First-principles data

PBEsol run on Al3GaO6 (R3) finished: volume = 8.9 Å³/atom
PBE+D3(BJ) run on MoW₃Se₈ (Pmm2) finished: volume = 19.8 Å³/atom
LDA run on Al₃CuEr₂ (R-3m), uniaxial strain ε = +1.6% along [0001] finished: volume = 18.1 Å³/atom
PBE run on SnPb₄S₅ (I4/mmm), at 2 GPa finished: volume = 25.8 Å³/atom
PET-MAD-S 1.6 (machine-learned potential) run on Hg₅Ca (F-43m) finished: volume = 26.8 Å³/atom
PBEsol run on La2OSe2 (P21/c), +0.8% biaxial strain in the (001) plane finished: volume = 24.1 Å³/atom
PBEsol run on MnS (Cmc2₁), uniaxial strain ε = -1.5% along [100] finished: volume = 19.3 Å³/atom; vs lab value: unstrained MnS (F-43m): volume 21.95 Å³/atom (diffraction)
Stillinger-Weber (force field) run on 18R-ZnS, uniaxial strain ε = -0.5% along [0001] finished: volume = 19.7 Å³/atom; vs lab value: unstrained ZnS (16-layer polytype, P63mc): volume 19.78 Å³/atom (diffraction)
PET-OMAD-S (machine-learned potential) run on double perovskite ReSr₂LiO₆ (Fm-3m) finished: volume = 11.9 Å³/atom
PET-OMat-S (machine-learned potential) run on RuCo (P4/nmm) finished: volume = 12.4 Å³/atom
PBEsol run on B27 FeB, +0.8% (001) biaxial strain finished: volume = 7.9 Å³/atom; vs lab value: unstrained FeB (Pnma): volume 8.23 Å³/atom (300 K, diffraction)
RPBE run on ZnMgTe₂ (P3m1), +1.5% (11-20) biaxial strain finished: volume = 33.7 Å³/atom
PBEsol run on Nb₂CAs MAX phase, -0.75% (0001) biaxial strain finished: volume = 13.9 Å³/atom
SevenNet-0 (machine-learned potential) run on β′-RuNb, at 3 GPa finished: volume = 16.0 Å³/atom; vs lab value: RuNb (P4/mmm) at ambient pressure: volume 15.88 Å³/atom (diffraction)
PBEsol run on ReSTe (F-43m) finished: volume = 21.2 Å³/atom; vs lab value: volume 21.19 Å³/atom (diffraction)
PBE run on PbCu₂GeSe₄ (I-4) finished: volume = 26.1 Å³/atom
PBEsol run on GeSi₂O₆ (C222), at 2 GPa finished: volume = 14.4 Å³/atom
r2SCAN run on Cu₃K₃As₂ (R-3m), -3% (0001) biaxial strain finished: volume = 23.5 Å³/atom
r2SCAN run on Zr₂NbPb₃O₉ (Cmmm), at 12 GPa finished: volume = 13.3 Å³/atom
PBE+U run on NbFeMn₂O₆ (R3) finished: volume = 11.6 Å³/atom
CHGNet 0.3.0 (machine-learned potential) run on SnCSi2O8 (C2), +3% biaxial strain in the (010) plane finished: volume = 13.5 Å³/atom
PBEsol run on CaSi₆N₈ (Imm2) finished: volume = 11.8 Å³/atom
rigid-ion Morse (force field) run on SnO₂ (Fd-3m) finished: volume = 29.0 Å³/atom; vs lab value: SnO2 (P42/mnm): volume 11.92 Å³/atom (diffraction)
CHGNet 0.3.0 (machine-learned potential) run on 2H-AlCuO₂ (P6₃/mmc), uniaxial strain ε = -1.5% along [0001] finished: volume = 10.2 Å³/atom; vs lab value: unstrained AlCuO2 (P63/mmc): volume 9.99 Å³/atom (diffraction)